Computed values

At the r2SCAN level, tetragonal AgTi$_{2}$Zn in I4/mmm shows a DOS near E$_{F}$ (about ±0.2 eV) of 1.159 states/eV per atom, a mean magnitude of the group velocity on the Fermi surface of 3.679 10⁵ m/s, an isotropically averaged Drude plasma energy of 5.549 eV, a Drude plasma frequency for light polarized in the basal plane of 6.054 eV, a Drude plasma energy ħω_p along the c axis of 4.367 eV and a product of resistivity and electron mean free path, averaged over directions of 6.903 10⁻¹⁶ Ω m². At the r²SCAN+SOC level, PtCoO2 in R-3m (-1.5% biaxial strain in the (10-10) plane) (remark: doubtful: the average over energy may be far from the value at the Fermi level itself, and can even change the other way) shows a DOS near E$_{F}$ (about ±0.2 eV) of 0.095 states/eV per atom. According to HSE06, orthorhombic CdMg$_{2}$Pd$_{3}$Zn$_{2}$ in Immm has a DOS near E$_{F}$ (about ±0.2 eV) of 0.198 states/eV per atom. At the r2SCAN level, tetragonal Al$_{5}$Co$_{4}$Pt in P4/mmm (+2.25% shear strain between [110] and [001]) shows a DOS near E$_{F}$ (about ±0.2 eV) of 0.289 states/eV per atom, an elastic strain energy of 2.411 meV per atom and a stress in shear of 2.940 GPa. At the LDA level, cubic ordered Al$_{0.75}$In$_{0.25}$Se in Pm$\bar{3}$m (+1.6% uniaxial strain along [110], other dimensions held) shows a DOS near E$_{F}$ (about ±0.2 eV) of 0.504 states/eV per atom. At the HSE03+SOC level, YTi2N3 in P-3m1 (on the lattice of YZr2N3) shows a DOS near E$_{F}$ (about ±0.2 eV) of 0.339 states/eV per atom. At the rMS-RPBEl level, η-AuSn$_{4}$ in Ccce shows a DOS near E$_{F}$ (about ±0.2 eV) of 0.431 states/eV per atom. According to HSE06, Zr3Ag2AuAl3 in P-62m (on the lattice of Zr3Rh2AuAl3) has a DOS near E$_{F}$ (about ±0.2 eV) of 0.382 states/eV per atom. At the optB86b-vdW level, orthorhombic As$_{3}$Sc$_{4}$Se in Cmmm shows a DOS near E$_{F}$ (about ±0.2 eV) of 0.256 states/eV per atom. According to r²SCAN-L, Ti2TaGe6 in C222 has a DOS near E$_{F}$ (about ±0.2 eV) of 0.346 states/eV per atom. According to r²SCAN+D3(BJ)-ATM, monoclinic SSe$_{2}$TeZr$_{2}$ in Cm (-0.5% uniaxial strain along [010]) has a DOS near E$_{F}$ (about ±0.2 eV) of 0.057 states/eV per atom, an elastic strain energy of 0.245 meV per atom and a uniaxial stress (tension positive) of -0.487 GPa. According to PBEsol, hexagonal GePdTi in P$\bar{6}$m2 has a DOS near E$_{F}$ (about ±0.2 eV) of 0.549 states/eV per atom, a mean magnitude of the group velocity on the Fermi surface of 3.456 10⁵ m/s, a G$_{H}$ of 65.62 GPa, a polycrystalline Young's modulus (Hill) of 173.8 GPa, an elastic stiffness coefficient c$_{11}$ of 290.8 GPa and an elastic stiffness coefficient c$_{12}$ of 168.8 GPa. According to BEEF-vdW, tetragonal AgPdY$_{2}$ in P4/mmm has a DOS near E$_{F}$ (about ±0.2 eV) of 0.815 states/eV per atom, a mean magnitude of the group velocity on the Fermi surface of 4.993 10⁵ m/s, an isotropically averaged Drude plasma energy of 5.325 eV, a Drude plasma frequency for light polarized in the basal plane of 5.380 eV, a Drude plasma energy ħω_p along the c axis of 5.213 eV and a product of resistivity and electron mean free path, averaged over directions of 9.690 10⁻¹⁶ Ω m². At the HSE06 level, orthorhombic Al$_{2}$Ir$_{2}$NiZnZr$_{3}$ in Amm2 shows a DOS near E$_{F}$ (about ±0.2 eV) of 0.446 states/eV per atom. Experimentally, unstrained Fe3Ge (Pm-3m) has an ordered moment of 2.2 μB (for Fe, by magnetisation measurements). At the LDA+SOC level, cubic Fe$_{3}$Ge in Pm$\bar{3}$m (+1.6% biaxial strain in the (001) plane) shows a DOS near E$_{F}$ (about ±0.2 eV) of 0.955 states/eV per atom, a maximum atom-resolved spin moment of 2.198 μ_B and a highest atom-resolved orbital moment m$_{L}$ in absolute value of 0.065 μ_B. According to PBEsol, tetragonal IrNbNiZn in I$\bar{4}$m2 has a DOS near E$_{F}$ (about ±0.2 eV) of 0.601 states/eV per atom, a mean magnitude of the group velocity on the Fermi surface of 1.847 10⁵ m/s, a G$_{H}$ of 69.40 GPa, a polycrystalline Young's modulus (Hill) of 189.3 GPa, an elastic stiffness coefficient c$_{11}$ of 258.3 GPa and an elastic stiffness coefficient c$_{12}$ of 220.9 GPa. According to r2SCAN, Pt2CuZn in I4/mmm has a DOS near E$_{F}$ (about ±0.2 eV) of 0.337 states/eV per atom, a mean magnitude of the group velocity on the Fermi surface of 8.379 10⁵ m/s, an isotropically averaged Drude plasma energy of 7.151 eV, a Drude plasma frequency for light polarized in the basal plane of 6.974 eV, a Drude plasma energy ħω_p along the c axis of 7.492 eV and a product of resistivity and electron mean free path, averaged over directions of 9.041 10⁻¹⁶ Ω m². At the optB86b-vdW level, tetragonal ordered SrAuGe0.5Si0.5 in P4mm, tetragonal (on the lattice of Sr2Rh2GeSi) (remark: doubtful: it relaxed to a cell whose proportions differ from the given one's by over 8%) shows a DOS near E$_{F}$ (about ±0.2 eV) of 0.497 states/eV per atom. At the rev-vdW-DF2 level, Zr3TiP2Se4 in Pm (remark: doubtful) shows a DOS near E$_{F}$ (about ±0.2 eV) of 0.416 states/eV per atom. According to r2SCAN, Mo2Sn3Ge in Fmm2 has a DOS near E$_{F}$ (about ±0.2 eV) of 0.376 states/eV per atom. At the rVV10 level, monoclinic Al$_{3}$AsGaN$_{3}$ in Cm (at 4 GPa) shows a DOS near E$_{F}$ (about ±0.2 eV) of 0.080 states/eV per atom. According to HSE06, Pt in Fm-3m (+3% uniaxial strain along [111], other dimensions held) has a DOS near E$_{F}$ (about ±0.2 eV) of 1.371 states/eV per atom and a mean magnitude of the group velocity on the Fermi surface of 5.141 10⁵ m/s. At the rev-vdW-DF2 level, trigonal BaSn$_{2}$SrZn$_{2}$ in P$\bar{3}$m1 shows a DOS near E$_{F}$ (about ±0.2 eV) of 0.239 states/eV per atom. At the TM level, orthorhombic Mo$_{2}$Nb in Cmcm (at 2 GPa) shows a DOS near E$_{F}$ (about ±0.2 eV) of 0.506 states/eV per atom. At the optB88-vdW level, tetragonal ordered Hf$_{0.5}$Ti$_{0.5}$Al in P4/mmm shows a DOS near E$_{F}$ (about ±0.2 eV) of 0.823 states/eV per atom and a mean magnitude of the group velocity on the Fermi surface of 4.051 10⁵ m/s. At the TM level, hexagonal Au$_{5}$Mn in P$\bar{6}$2m (at 9 GPa) shows a DOS near E$_{F}$ (about ±0.2 eV) of 0.415 states/eV per atom, a spin polarisation in the vicinity of the Fermi level of -30.28 % and a maximum atom-resolved spin moment of 3.965 μ_B. At the AM05 level, tetragonal PdRuSc$_{2}$ in P4/mmm (on the lattice of Sc2RuNi) shows a DOS near E$_{F}$ (about ±0.2 eV) of 0.312 states/eV per atom. According to r²SCAN+SOC, tetragonal CuTaZn$_{2}$ in P4/mmm has a DOS near E$_{F}$ (about ±0.2 eV) of 0.355 states/eV per atom and a mean magnitude of the group velocity on the Fermi surface of 6.875 10⁵ m/s. According to r2SCAN, tetragonal GeTiW in P4/nmm has a DOS near E$_{F}$ (about ±0.2 eV) of 0.633 states/eV per atom. At the SG4 level, trigonal CHf$_{2}$N$_{3}$Ti$_{2}$ in P3m1 shows a DOS near E$_{F}$ (about ±0.2 eV) of 0.315 states/eV per atom. According to r2SCAN, CaNi2P2 in I4/mmm has a DOS near E$_{F}$ (about ±0.2 eV) of 0.414 states/eV per atom. According to rev-vdW-DF2, orthorhombic MgRhZn in Amm2 (+2% biaxial strain in the (100) plane) has a DOS near E$_{F}$ (about ±0.2 eV) of 0.261 states/eV per atom.